Relaxed structures from a DFT study of B on Zr's site in ZrSiO4 (I41/amd)

They can include metastable forms and reference structures, such as a clean host or a free molecule. Learned potentials proposed many of the starting structures, and made any amorphous part.

A periodic cell (BO64Si16Zr15, net moment 1 μB), relaxed in HSE06 with forces of up to 0.14 eV/Å left:
96
Lattice="6.6226 -6.6226 5.988 6.6226 6.6226 5.988 -6.6226 -6.6226 5.988" pbc="T T T"
O -1.233 -1.607 2.667
O 1.206 -1.619 2.679
Si -0.024 -1.625 3.742
Zr 3.353 1.648 3.749
O 3.275 -2.877 4.172
O 3.307 -0.451 4.161
O -0.064 -2.838 4.821
O -0.066 -0.4 4.799
Zr -0.003 -4.948 5.262
Si 3.273 -1.657 5.263
O -4.533 -4.957 5.646
O -2.099 -4.976 5.668
O 2.114 -4.986 5.666
O 4.564 -4.935 5.678
O 2.075 1.65 5.658
O 4.501 1.653 5.658
O 1.976 -1.634 6.266
O 4.386 -1.684 6.408
Si -3.312 -4.981 6.74
Si 3.329 -4.973 6.741
Zr -0.059 -1.658 6.728
Si 3.295 1.654 6.732
Zr 6.633 4.935 6.756
O 6.64 -6.088 7.118
O -0.015 -3.757 7.139
O 6.878 -3.615 7.056
O 0.001 -6.193 7.207
O 6.626 0.519 7.152
O 6.617 2.954 7.24
O -3.313 -6.2 7.81
O 3.34 -6.189 7.821
O -3.325 -3.761 7.816
O 3.275 -3.761 7.811
O 3.264 0.453 7.824
O 3.312 2.875 7.802
Zr 3.26 -1.658 8.145
Zr 3.31 -8.283 8.221
Si 6.694 -4.87 8.187
Si 6.62 1.667 8.242
Zr -3.309 -8.288 8.256
Si 0.006 -4.951 8.256
O 1.22 -8.343 8.643
O 1.199 -1.697 8.636
O -1.211 -8.396 8.712
O -1.221 -1.698 8.658
O 5.365 -1.657 8.841
O 7.968 -1.641 8.815
O 5.44 -4.818 9.209
O -1.232 -4.916 9.294
O 1.25 -4.895 9.285
O 7.867 -4.914 9.29
O 5.408 1.661 9.34
O 7.829 1.69 9.349
Si 0.028 -8.223 9.742
Zr 3.291 -4.947 9.716
Si 0.001 -1.751 9.725
Zr 3.333 1.629 9.716
Zr 9.901 1.663 9.731
Si 6.742 -1.616 9.789
O 3.312 -9.519 10.128
O 3.382 -2.85 10.134
O 3.211 -7.079 10.185
O 9.988 -2.872 10.183
O 3.302 -0.427 10.165
O 10.012 -0.422 10.182
O 0.034 -6.93 10.615
O 0.002 -2.91 10.843
O 6.614 -2.844 10.837
O 0.002 -0.5 10.781
O 0.176 -9.474 10.887
O 6.648 -0.412 10.861
Zr -0.023 -11.763 11.139
Si 3.245 -8.327 11.204
Zr 6.622 -4.948 11.204
Si 3.33 -1.649 11.232
Si 9.964 -1.648 11.244
Zr -0.001 -5.061 11.317
O 4.538 -4.981 11.625
O 2.122 -4.925 11.635
B 0.795 -9.349 12.131
O 1.929 -8.586 12.239
O 4.388 -8.264 12.334
O 2.105 -1.666 12.305
O 8.73 -1.65 12.3
O 4.536 -1.646 12.328
O 11.167 -1.639 12.326
Si 3.321 -4.98 12.716
Zr 6.624 -1.653 12.756
O 6.587 -6.199 13.139
O 6.623 -3.766 13.127
O 3.284 -6.205 13.788
O 3.33 -3.769 13.806
Si 6.614 -4.978 14.197
Zr 3.3 -8.294 14.293
O 5.408 -4.967 15.295
O 7.819 -4.995 15.288

A periodic cell (BO64Si16Zr15, charge -1), relaxed in HSE06 with forces of up to 0.14 eV/Å left:
96
Lattice="6.6226 -6.6226 5.988 6.6226 6.6226 5.988 -6.6226 -6.6226 5.988" pbc="T T T"
O -1.242 -1.591 2.676
O 1.195 -1.602 2.689
Si -0.033 -1.618 3.756
Zr 3.349 1.648 3.753
O 3.301 -0.448 4.144
O 3.253 -2.875 4.15
O -0.074 -2.846 4.815
O -0.076 -0.39 4.807
Zr -0.004 -4.967 5.252
Si 3.249 -1.657 5.251
O -2.103 -4.969 5.668
O 2.117 -4.981 5.667
O -4.54 -4.942 5.654
O 4.564 -4.93 5.675
O 2.08 1.643 5.663
O 4.507 1.659 5.658
O 1.957 -1.629 6.234
O 4.4 -1.691 6.343
Si -3.316 -4.972 6.741
Si 3.332 -4.966 6.745
Zr -0.025 -1.655 6.741
Si 3.301 1.652 6.736
Zr 6.631 4.95 6.768
O 6.632 -6.072 7.121
O -0.014 -3.767 7.131
O 6.867 -3.607 7.057
O 6.653 0.562 7.121
O -0.004 -6.198 7.201
O 6.609 2.985 7.259
O -3.311 -6.192 7.807
O 3.338 -6.186 7.82
O -3.329 -3.759 7.823
O 3.292 -3.76 7.818
O 3.285 0.456 7.83
O 3.312 2.878 7.801
Zr 3.305 -8.278 8.226
Si 6.688 -4.854 8.193
Zr 3.442 -1.659 8.178
Si 6.622 1.682 8.238
Zr -3.318 -8.285 8.252
Si 0.003 -4.955 8.25
O 1.217 -8.34 8.636
O 1.226 -1.693 8.631
O -1.219 -8.394 8.703
O -1.21 -1.698 8.666
O 5.307 -1.649 8.87
O 7.975 -1.647 8.86
O 5.438 -4.813 9.219
O -1.239 -4.911 9.283
O 1.247 -4.904 9.28
O 7.868 -4.91 9.288
O 5.407 1.656 9.333
O 7.831 1.686 9.344
Si 0.021 -8.215 9.729
Zr 3.288 -4.928 9.726
Si 0.031 -1.744 9.715
Si 6.637 -1.625 9.732
Zr 3.333 1.618 9.719
Zr 9.899 1.669 9.73
O 3.308 -9.52 10.131
O 3.207 -7.08 10.187
O 3.28 -2.889 10.194
O 9.997 -2.875 10.196
O 3.259 -0.41 10.207
O 10.021 -0.414 10.193
O 0.027 -6.914 10.591
O 0.016 -2.897 10.849
O 6.648 -2.847 10.85
O 0.012 -0.49 10.783
O 0.172 -9.464 10.88
O 6.639 -0.417 10.856
Zr -0.019 -11.756 11.143
Si 3.25 -8.327 11.21
Zr 6.624 -4.927 11.208
Si 3.306 -1.656 11.237
Si 9.964 -1.645 11.249
Zr 0.005 -5.05 11.31
O 4.539 -4.984 11.635
O 2.117 -4.947 11.643
B 0.779 -9.332 12.135
O 1.922 -8.575 12.242
O 4.384 -8.266 12.344
O 4.524 -1.656 12.324
O 2.096 -1.649 12.335
O 8.739 -1.64 12.311
O 11.171 -1.634 12.329
Si 3.32 -4.986 12.719
Zr 6.624 -1.658 12.712
O 6.589 -6.19 13.146
O 6.624 -3.762 13.134
O 3.283 -6.202 13.8
O 3.322 -3.771 13.802
Si 6.615 -4.974 14.201
Zr 3.268 -8.292 14.313
O 5.408 -4.96 15.299
O 7.82 -4.984 15.293

A periodic cell (BO64Si16Zr15, net moment 1 μB), relaxed in HSE06 with forces of up to 0.13 eV/Å left:
96
Lattice="6.6226 -6.6226 5.988 6.6226 6.6226 5.988 -6.6226 -6.6226 5.988" pbc="T T T"
O -1.239 -1.591 2.684
O 1.209 -1.599 2.698
Zr 3.357 1.676 3.75
Si -0.025 -1.618 3.759
O 3.233 -2.889 4.163
O 3.312 -0.433 4.169
O -0.043 -2.841 4.829
O -0.047 -0.4 4.824
Si 3.173 -1.658 5.196
Zr 0.003 -4.974 5.256
O -2.103 -4.972 5.664
O 2.123 -4.985 5.668
O -4.534 -4.944 5.653
O 4.571 -4.921 5.663
O 2.084 1.643 5.666
O 4.509 1.664 5.654
O 4.514 -1.73 6.233
O 2.037 -1.631 6.317
Si -3.311 -4.975 6.743
Si 3.343 -4.949 6.737
Zr -0.051 -1.659 6.749
Si 3.307 1.647 6.735
Zr 6.618 4.946 6.78
O 6.634 -6.075 7.121
O -0.006 -3.761 7.133
O 6.872 -3.606 7.053
O 6.627 0.555 7.118
O -0.004 -6.197 7.197
O 6.62 2.979 7.261
O -3.305 -6.195 7.811
O 3.345 -6.154 7.829
O -3.326 -3.759 7.822
O 3.355 -3.693 7.762
O 3.332 0.421 7.804
O 3.308 2.861 7.814
Zr -3.311 -8.288 8.231
Zr 3.302 -8.274 8.226
Si 0.012 -4.955 8.248
Si 6.694 -4.856 8.192
Si 6.621 1.676 8.238
Zr 3.36 -1.645 8.309
O 1.218 -8.332 8.634
O -1.227 -8.403 8.709
O -1.228 -1.702 8.66
O 1.202 -1.693 8.659
O 5.278 -1.647 8.848
O 7.953 -1.647 8.854
O 5.442 -4.814 9.219
O -1.227 -4.908 9.286
O 1.266 -4.895 9.267
O 7.873 -4.91 9.29
O 5.409 1.661 9.339
O 7.832 1.67 9.343
Si 0.022 -8.218 9.725
Zr 3.301 -4.946 9.729
Si -0.008 -1.748 9.73
Si 6.611 -1.626 9.722
Zr 3.342 1.64 9.725
Zr 9.901 1.642 9.722
O 3.311 -9.515 10.127
O 3.211 -7.077 10.185
O 3.255 -2.877 10.19
O 9.989 -2.87 10.195
O 3.235 -0.424 10.202
O 10.015 -0.419 10.19
O 0.006 -6.923 10.601
O 6.627 -2.845 10.845
O -0.011 -0.499 10.795
O 0.192 -9.469 10.875
O -0.005 -2.902 10.859
O 6.617 -0.422 10.851
Zr -0.013 -11.764 11.138
Si 3.258 -8.324 11.209
Zr 6.632 -4.924 11.209
Zr 0.007 -5.047 11.309
Si 3.291 -1.657 11.255
Si 9.957 -1.644 11.251
O 2.12 -4.95 11.638
O 4.538 -4.985 11.628
B 0.8 -9.343 12.131
O 1.936 -8.576 12.244
O 4.395 -8.263 12.338
O 4.514 -1.658 12.326
O 2.087 -1.65 12.345
O 8.734 -1.637 12.313
O 11.157 -1.634 12.34
Si 3.322 -4.987 12.717
Zr 6.626 -1.659 12.711
O 6.595 -6.199 13.148
O 6.63 -3.765 13.13
O 3.282 -6.206 13.796
O 3.324 -3.773 13.802
Si 6.622 -4.977 14.199
Zr 3.243 -8.293 14.307
O 5.415 -4.961 15.296
O 7.832 -5.004 15.287

A periodic cell (BO64Si16Zr15, charge +3), relaxed in DD-RSH-CAM with forces of up to 0.21 eV/Å left:
96
Lattice="6.6226 -6.6226 5.988 6.6226 6.6226 5.988 -6.6226 -6.6226 5.988" pbc="T T T"
O 1.159 -1.659 2.642
O -1.234 -1.631 2.684
Zr 3.305 1.681 3.744
Si -0.022 -1.607 3.751
O 3.334 -2.837 4.126
O 3.28 -0.403 4.092
O 0.009 -2.865 4.772
O 0.005 -0.428 4.838
Si 3.288 -1.599 5.137
Zr 0.023 -4.988 5.32
O -2.083 -4.954 5.678
O 2.139 -4.965 5.679
O -4.509 -4.942 5.657
O 4.566 -4.918 5.684
O 2.143 1.674 5.668
O 4.583 1.651 5.684
O 5.888 -0.956 6.103
O 4.6 -1.495 6.187
O 2.202 -1.656 6.308
Si -3.299 -4.95 6.74
Zr 0.048 -1.629 6.707
Si 3.348 -4.945 6.76
Si 3.347 1.675 6.751
Zr 6.6 5.126 6.753
O -0.007 -6.157 7.148
O 0.034 -3.73 7.144
O 6.598 2.829 7.106
O 6.615 -6.029 7.156
O 6.953 -3.591 7.234
B 7.711 -2.455 7.339
O -3.317 -6.156 7.808
O -3.334 -3.738 7.84
O 3.347 -3.726 7.822
O 3.362 0.464 7.825
O 3.331 2.89 7.825
O 3.342 -6.15 7.862
Zr -3.327 -8.269 8.174
Si 0.008 -4.942 8.209
Zr 3.263 -8.265 8.279
Si 6.678 -4.88 8.278
Zr 3.347 -1.633 8.304
Si 6.627 2.198 8.521
O -1.249 -8.288 8.579
O 7.79 -1.804 8.568
O -1.144 -1.604 8.649
O 1.233 -1.603 8.621
O 1.156 -8.179 8.686
O 5.276 -1.628 8.817
O 1.19 -4.97 9.317
O -1.201 -4.896 9.283
O 5.438 -4.861 9.301
O 5.399 1.726 9.341
O 7.87 1.738 9.325
O 7.855 -4.944 9.36
Si -0.086 -8.403 9.678
Zr 3.325 -4.961 9.742
Si 6.554 -1.656 9.722
Si 0.066 -1.571 9.717
Zr 3.264 1.645 9.739
Zr 9.996 1.683 9.751
O 3.252 -9.507 10.175
O 3.197 -2.885 10.187
O 9.983 -2.828 10.179
O 3.233 -0.437 10.175
O 9.94 -0.432 10.172
O 3.169 -7.096 10.26
O -0.027 -9.639 10.616
O -0.405 -7.126 10.818
O 0.019 -2.782 10.792
O 6.656 -2.842 10.82
O 0.026 -0.399 10.819
O 6.721 -0.425 10.76
Zr -0.02 -4.749 11.088
Zr 0.029 -11.544 11.156
Si 3.269 -1.656 11.231
Si 3.232 -8.346 11.284
Zr 6.63 -4.93 11.252
Si 9.942 -1.629 11.272
O 4.452 -4.979 11.631
O 1.976 -5.04 11.714
O 4.452 -8.29 12.343
O 2.068 -1.637 12.323
O 4.504 -1.644 12.269
O 11.164 -1.61 12.326
O 1.985 -8.528 12.426
O 8.737 -1.638 12.35
Si 3.25 -4.995 12.728
Zr 6.617 -1.651 12.698
O 6.622 -6.172 13.106
O 6.624 -3.753 13.144
O 3.258 -6.21 13.807
O 3.284 -3.778 13.792
Si 6.622 -4.98 14.198
Zr 3.485 -8.24 14.318
O 5.403 -5.041 15.256
O 7.837 -5.024 15.259

A periodic cell (BO64Si16Zr15, charge +2, net moment 1 μB), relaxed in DD-RSH-CAM with forces of up to 0.10 eV/Å left:
96
Lattice="6.6226 -6.6226 5.988 6.6226 6.6226 5.988 -6.6226 -6.6226 5.988" pbc="T T T"
O -1.261 -1.423 2.589
O 1.172 -1.413 2.584
Si -0.045 -1.527 3.625
Zr 3.315 1.627 3.764
O -0.035 -3.097 4.078
O 3.222 -2.858 4.098
O 3.273 -0.449 4.144
O -0.117 -0.551 4.875
Si 3.185 -1.672 5.215
Zr 0.008 -5.139 5.307
O -2.073 -4.977 5.697
O 2.101 -4.99 5.687
O -4.502 -4.942 5.668
O 4.525 -4.924 5.678
O 2.127 1.661 5.675
O 4.575 1.658 5.684
O 6.546 -0.35 5.98
O 1.856 -1.747 6.134
O 4.292 -1.653 6.34
Zr 6.616 5.15 6.716
Si -3.298 -4.962 6.752
Si 3.319 -4.967 6.761
Zr 0.005 -1.575 6.823
Si 3.341 1.664 6.754
O 6.594 -5.983 7.112
O -0.024 -3.728 7.066
O 0 -6.168 7.189
O 6.959 -3.585 7.259
O 6.598 2.958 7.262
B 7.729 -2.467 7.356
O -3.286 -6.163 7.829
O 3.291 -3.774 7.846
O 3.276 0.461 7.823
O 3.36 2.887 7.818
O 3.298 -6.174 7.856
O -3.339 -3.757 7.857
Zr -3.33 -8.265 8.206
Zr 3.279 -8.273 8.25
Si -0.008 -4.896 8.202
Zr 3.423 -1.657 8.184
Si 6.671 -4.89 8.278
O 7.811 -1.818 8.585
O 1.243 -1.599 8.632
O -1.24 -8.259 8.65
O 1.179 -8.266 8.656
O -1.149 -1.605 8.715
Si 6.604 2.409 8.757
O 5.291 -1.676 8.854
O -1.203 -4.851 9.296
O 1.181 -4.865 9.303
O 5.434 -4.885 9.305
O 5.39 1.542 9.327
O 7.853 1.58 9.316
O 7.839 -5.004 9.37
Si -0.037 -8.402 9.687
Zr 3.293 -4.948 9.744
Si 6.569 -1.71 9.735
Si 0.097 -1.561 9.748
Zr 3.306 1.599 9.741
Zr 9.925 1.679 9.745
O 3.316 -9.518 10.171
O 3.241 -2.912 10.207
O 9.959 -2.854 10.174
O 9.916 -0.454 10.163
O 3.274 -0.44 10.188
O 3.144 -7.108 10.282
O -0.01 -9.559 10.713
O -0.026 -6.938 10.67
O 6.678 -2.901 10.824
O 0.045 -2.757 10.836
O 6.728 -0.512 10.819
O 0.05 -0.366 10.815
Zr 0.011 -11.509 11.174
Zr -0.01 -4.731 11.164
Si 3.304 -1.668 11.226
Si 3.253 -8.367 11.286
Zr 6.611 -4.958 11.255
Si 9.932 -1.651 11.259
O 4.467 -4.993 11.642
O 1.997 -4.997 11.706
O 4.534 -1.662 12.288
O 8.733 -1.662 12.342
O 2.102 -1.636 12.319
O 11.161 -1.617 12.29
O 2.019 -8.561 12.448
O 4.466 -8.33 12.359
Si 3.259 -4.998 12.732
Zr 6.62 -1.685 12.73
O 6.601 -6.148 13.141
O 6.604 -3.749 13.151
O 3.29 -6.231 13.788
O 3.277 -3.783 13.797
Si 6.609 -4.951 14.229
Zr 3.477 -8.259 14.333
O 5.393 -4.989 15.284
O 7.824 -4.967 15.283

A periodic cell (BO64Si16Zr15, charge +1), relaxed in DD-RSH-CAM with forces of up to 0.19 eV/Å left:
96
Lattice="6.6226 -6.6226 5.988 6.6226 6.6226 5.988 -6.6226 -6.6226 5.988" pbc="T T T"
O -1.165 -1.772 2.668
O 1.27 -1.74 2.739
Zr 3.3 1.66 3.747
Si 0.019 -1.704 3.758
O 3.366 -0.418 4.205
O 3.481 -2.822 4.26
O -0.033 -0.501 4.845
O -0.016 -2.876 4.878
Zr -0.004 -4.992 5.245
Si 3.419 -1.59 5.296
O 4.512 -4.979 5.642
O 2.1 -4.903 5.642
O -4.492 -4.985 5.658
O -2.089 -4.951 5.688
O 4.547 1.623 5.652
O 2.117 1.651 5.671
O 2.197 -1.654 6.361
O 4.677 -1.376 6.406
Si 3.314 -4.928 6.714
Zr 0.016 -1.664 6.715
Si 3.333 1.641 6.736
Si -3.305 -4.962 6.756
Zr 6.67 4.948 6.782
O 0.056 -6.173 7.131
O 6.624 -3.928 7.122
O 6.648 2.729 7.119
O -0.016 -3.744 7.181
O 6.313 0.295 7.202
O 6.656 -6.339 7.271
B 5.556 -0.84 7.326
O -3.301 -6.182 7.831
O 3.305 -6.14 7.77
O -3.329 -3.765 7.85
O 3.354 -3.709 7.802
O 3.36 0.423 7.823
O 3.35 2.849 7.8
Zr 3.361 -8.285 8.162
Si 0.029 -4.981 8.22
Si 6.644 -5.041 8.24
Zr -3.254 -8.269 8.286
Zr 3.17 -1.663 8.344
Si 6.567 1.599 8.26
O 1.273 -8.38 8.521
O -1.192 -1.648 8.608
O 5.468 -1.464 8.562
O -1.126 -8.152 8.702
O 1.181 -1.656 8.664
O 7.998 -1.653 8.775
O -1.149 -5.06 9.335
O 5.428 -5.007 9.328
O 1.24 -4.924 9.294
O 7.804 1.577 9.282
O 5.381 1.654 9.335
O 7.835 -5.016 9.354
Si 0.136 -8.461 9.659
Zr 3.36 -4.964 9.703
Si -0.037 -1.633 9.741
Si 6.723 -1.641 9.693
Zr 3.265 1.674 9.745
Zr 9.979 1.656 9.732
O 3.394 -7.032 10
O 3.203 -9.462 10.103
O 10.06 -2.88 10.186
O 3.337 -2.849 10.168
O 3.305 -0.463 10.179
O 10.038 -0.436 10.184
O -0.005 -9.726 10.541
O 6.559 -2.864 10.738
O 0.618 -7.248 10.765
O -0.006 -2.882 10.78
O 0 -0.475 10.843
O 6.619 -0.459 10.794
Si 3.106 -8.182 11.067
Zr 6.616 -4.98 11.219
Zr 0.032 -4.888 11.165
Si 10 -1.656 11.233
Zr 0 -11.556 11.304
Si 3.336 -1.656 11.277
O 1.559 -7.854 11.659
O 2.082 -4.977 11.663
O 4.499 -4.976 11.654
O 8.756 -1.663 12.246
O 4.065 -8.266 12.338
O 2.126 -1.695 12.34
O 4.545 -1.651 12.346
O 11.187 -1.676 12.328
Si 3.299 -4.965 12.745
Zr 6.655 -1.667 12.693
O 6.624 -6.215 13.106
O 6.604 -3.786 13.126
O 3.251 -6.174 13.816
O 3.329 -3.75 13.832
Si 6.62 -5.01 14.208
Zr 3.316 -8.267 14.336
O 5.386 -5.077 15.235
O 7.867 -5.073 15.226

A periodic cell (BO64Si16Zr15, net moment 1 μB), relaxed in DD-RSH-CAM with forces of up to 0.19 eV/Å left:
96
Lattice="6.6226 -6.6226 5.988 6.6226 6.6226 5.988 -6.6226 -6.6226 5.988" pbc="T T T"
O -1.229 -1.594 2.67
O 1.198 -1.606 2.684
Si -0.027 -1.618 3.743
Zr 3.357 1.646 3.752
O 3.262 -2.868 4.17
O 3.295 -0.457 4.16
O -0.068 -2.83 4.816
O -0.067 -0.403 4.802
Zr -0.004 -4.949 5.259
Si 3.247 -1.656 5.259
O -4.519 -4.961 5.641
O -2.104 -4.978 5.666
O 2.123 -4.984 5.668
O 4.557 -4.943 5.677
O 2.081 1.644 5.664
O 4.495 1.657 5.657
O 1.959 -1.637 6.262
O 4.338 -1.681 6.414
Si -3.309 -4.983 6.739
Si 3.331 -4.973 6.742
Zr -0.071 -1.658 6.721
Si 3.296 1.652 6.732
Zr 6.635 4.941 6.764
O 6.895 -3.628 7.037
O 6.644 -6.074 7.114
O -0.017 -3.766 7.135
O 6.634 0.582 7.143
O 0.003 -6.186 7.202
O 6.618 2.982 7.261
O -3.309 -6.193 7.809
O 3.339 -6.181 7.822
O -3.322 -3.772 7.815
O 3.276 -3.766 7.81
O 3.268 0.455 7.822
O 3.312 2.865 7.801
Zr 3.231 -1.661 8.141
Zr 3.314 -8.284 8.219
Si 6.705 -4.865 8.185
Zr -3.311 -8.288 8.257
Si 0.005 -4.954 8.253
Si 6.624 1.7 8.252
O 1.216 -8.335 8.639
O 1.176 -1.699 8.633
O -1.202 -8.386 8.711
O -1.222 -1.701 8.661
O 7.965 -1.641 8.817
O 5.378 -1.718 8.875
O 5.457 -4.812 9.204
O -1.227 -4.917 9.286
O 1.245 -4.896 9.277
O 7.869 -4.911 9.287
O 5.415 1.661 9.342
O 7.827 1.698 9.353
Si 0.032 -8.217 9.739
Zr 3.289 -4.941 9.715
Si -0.008 -1.75 9.727
Zr 3.335 1.623 9.713
Zr 9.902 1.666 9.732
Si 6.768 -1.626 9.814
O 3.317 -9.52 10.121
O 3.368 -2.847 10.136
O 3.214 -7.091 10.182
O 9.985 -2.864 10.183
O 3.306 -0.438 10.161
O 10.004 -0.43 10.183
O 0.037 -6.926 10.603
O 0.002 -2.902 10.844
O -0.001 -0.505 10.78
O 0.189 -9.464 10.88
O 6.639 -2.844 10.859
O 6.65 -0.418 10.866
Zr -0.022 -11.767 11.136
Si 3.25 -8.336 11.195
Zr 6.625 -4.95 11.209
Si 3.327 -1.651 11.229
Si 9.962 -1.648 11.246
Zr 0 -5.067 11.316
O 4.534 -4.981 11.626
O 2.131 -4.929 11.632
B 0.81 -9.359 12.119
O 1.945 -8.605 12.228
O 4.375 -8.27 12.333
O 2.114 -1.659 12.307
O 4.528 -1.652 12.323
O 8.742 -1.648 12.307
O 11.162 -1.637 12.323
Si 3.324 -4.981 12.715
Zr 6.623 -1.659 12.762
O 6.585 -6.196 13.143
O 6.623 -3.778 13.135
O 3.286 -6.198 13.787
O 3.328 -3.779 13.806
Si 6.612 -4.983 14.2
Zr 3.294 -8.296 14.298
O 5.415 -4.975 15.298
O 7.811 -5.006 15.29

A periodic cell (BO64Si16Zr15, charge -1), relaxed in DD-RSH-CAM with forces of up to 0.17 eV/Å left:
96
Lattice="6.6226 -6.6226 5.988 6.6226 6.6226 5.988 -6.6226 -6.6226 5.988" pbc="T T T"
O -1.239 -1.587 2.677
O 1.185 -1.597 2.69
Zr 3.353 1.65 3.749
Si -0.037 -1.612 3.754
O 3.247 -2.868 4.147
O 3.287 -0.454 4.142
O -0.08 -2.832 4.814
O -0.079 -0.389 4.8
Si 3.229 -1.657 5.243
Zr -0.004 -4.964 5.259
O -2.106 -4.968 5.67
O 2.128 -4.976 5.668
O -4.526 -4.947 5.652
O 4.557 -4.938 5.675
O 2.087 1.642 5.664
O 4.499 1.655 5.656
O 1.942 -1.63 6.216
O 4.36 -1.69 6.344
Si -3.312 -4.975 6.741
Si 3.334 -4.967 6.746
Zr -0.03 -1.654 6.749
Si 3.302 1.651 6.735
Zr 6.631 4.952 6.765
O 6.886 -3.623 7.035
O 6.636 -6.064 7.121
O -0.014 -3.774 7.131
O 6.65 0.599 7.123
O 0 -6.189 7.199
O 6.61 2.998 7.276
O -3.309 -6.187 7.806
O 3.338 -6.178 7.821
O -3.329 -3.77 7.822
O 3.303 -3.767 7.819
O 3.294 0.461 7.829
O 3.313 2.868 7.798
Zr 3.302 -8.28 8.225
Si 0.005 -4.955 8.248
Si 6.696 -4.852 8.188
Zr 3.446 -1.66 8.185
Si 6.622 1.701 8.248
Zr -3.317 -8.285 8.25
O 1.208 -8.332 8.637
O 1.217 -1.693 8.634
O -1.21 -8.384 8.708
O -1.207 -1.697 8.671
O 5.314 -1.651 8.877
O 7.968 -1.652 8.869
O 5.454 -4.808 9.213
O -1.23 -4.917 9.279
O 1.243 -4.905 9.274
O 7.867 -4.903 9.282
O 5.415 1.667 9.337
O 7.823 1.696 9.349
Si 0.023 -8.212 9.73
Zr 3.284 -4.924 9.726
Si 0.029 -1.746 9.714
Si 6.637 -1.625 9.74
Zr 3.333 1.612 9.721
Zr 9.899 1.666 9.73
O 3.31 -9.519 10.13
O 3.21 -7.095 10.188
O 3.281 -2.886 10.2
O 9.999 -2.868 10.195
O 3.267 -0.42 10.211
O 10.013 -0.423 10.193
O 0.032 -6.918 10.593
O 0.015 -2.892 10.847
O 0.01 -0.498 10.78
O 0.183 -9.456 10.878
O 6.645 -2.836 10.857
O 6.638 -0.423 10.858
Zr -0.019 -11.765 11.138
Si 3.253 -8.335 11.209
Zr 6.625 -4.924 11.21
Si 3.308 -1.658 11.24
Si 9.963 -1.646 11.248
Zr 0.005 -5.05 11.307
O 2.124 -4.955 11.643
O 4.532 -4.986 11.636
B 0.796 -9.346 12.122
O 1.933 -8.597 12.233
O 4.371 -8.269 12.345
O 4.517 -1.659 12.327
O 2.104 -1.649 12.336
O 8.748 -1.643 12.311
O 11.162 -1.633 12.328
Si 3.32 -4.988 12.719
Zr 6.623 -1.656 12.716
O 6.587 -6.182 13.145
O 6.623 -3.769 13.14
O 3.28 -6.196 13.8
O 3.321 -3.781 13.802
Si 6.614 -4.976 14.203
Zr 3.268 -8.295 14.32
O 5.415 -4.964 15.298
O 7.813 -4.993 15.292

A periodic cell (BO64Si16Zr15, net moment 1 μB), relaxed in DD-RSH-CAM with forces of up to 0.12 eV/Å left:
96
Lattice="6.6226 -6.6226 5.988 6.6226 6.6226 5.988 -6.6226 -6.6226 5.988" pbc="T T T"
O -1.234 -1.585 2.686
O 1.198 -1.592 2.698
Zr 3.359 1.676 3.747
Si -0.027 -1.614 3.758
O 3.23 -2.882 4.159
O 3.293 -0.438 4.162
O -0.046 -2.825 4.83
O -0.048 -0.4 4.819
Si 3.156 -1.657 5.183
Zr 0.002 -4.97 5.258
O -4.52 -4.948 5.648
O -2.108 -4.971 5.665
O 2.132 -4.978 5.67
O 4.563 -4.923 5.666
O 2.09 1.64 5.669
O 4.5 1.653 5.653
O 4.49 -1.721 6.225
O 2.035 -1.634 6.306
Si -3.309 -4.977 6.742
Si 3.342 -4.949 6.74
Si 3.306 1.642 6.735
Zr -0.05 -1.656 6.751
Zr 6.618 4.947 6.78
O 6.889 -3.623 7.032
O 6.637 -6.064 7.122
O -0.007 -3.765 7.133
O 6.628 0.591 7.121
O -0.001 -6.187 7.193
O 6.619 2.992 7.276
O -3.305 -6.189 7.808
O 3.343 -6.146 7.832
O -3.326 -3.768 7.821
O 3.354 -3.703 7.768
O 3.332 0.42 7.802
O 3.309 2.848 7.813
Zr -3.314 -8.288 8.228
Zr 3.303 -8.278 8.226
Si 0.012 -4.953 8.244
Si 6.7 -4.852 8.19
Si 6.621 1.695 8.248
Zr 3.361 -1.652 8.329
O 1.212 -8.326 8.633
O -1.217 -8.392 8.71
O -1.22 -1.7 8.662
O 1.197 -1.693 8.661
O 7.945 -1.653 8.861
O 5.283 -1.649 8.859
O 5.455 -4.809 9.215
O -1.22 -4.911 9.28
O 1.259 -4.896 9.262
O 7.871 -4.901 9.286
O 5.415 1.668 9.342
O 7.826 1.678 9.347
Si 0.026 -8.215 9.726
Zr 3.294 -4.946 9.729
Si -0.006 -1.747 9.73
Si 6.612 -1.626 9.73
Zr 3.344 1.634 9.724
Zr 9.896 1.639 9.722
O 3.314 -9.516 10.125
O 3.214 -7.09 10.185
O 3.254 -2.873 10.194
O 9.993 -2.864 10.196
O 3.239 -0.436 10.204
O 10.01 -0.427 10.192
O 0.014 -6.926 10.598
O -0.011 -0.503 10.793
O 0.199 -9.46 10.874
O -0.005 -2.896 10.855
O 6.625 -2.836 10.851
O 6.618 -0.427 10.853
Zr -0.012 -11.768 11.134
Si 3.26 -8.333 11.205
Zr 6.632 -4.921 11.21
Zr 0.009 -5.049 11.305
Si 3.291 -1.66 11.259
Si 9.956 -1.645 11.253
O 2.128 -4.957 11.638
O 4.531 -4.987 11.628
B 0.815 -9.356 12.118
O 1.948 -8.6 12.235
O 4.384 -8.266 12.339
O 4.506 -1.661 12.329
O 2.094 -1.65 12.346
O 8.743 -1.642 12.316
O 11.149 -1.633 12.34
Si 3.322 -4.99 12.718
Zr 6.626 -1.656 12.712
O 6.593 -6.193 13.148
O 6.627 -3.772 13.136
O 3.282 -6.201 13.796
O 3.325 -3.782 13.801
Si 6.62 -4.98 14.2
Zr 3.241 -8.297 14.316
O 5.42 -4.966 15.296
O 7.824 -5.008 15.285
